First-principles data

GeSiCSn in Pm, neutral V<sub>Si</sub> (next to 4 Ge), 24-atom cell, from the pure elements / SevenNet-l3i5 (machine-learned potential) / formation energy: 0.38 eV
PbGa2O4 in Ama2 / SevenNet-l3i5 (machine-learned potential) / volume: 15.8 Å³ per atom; vs measured: volume 15.07 Å³/atom (diffraction)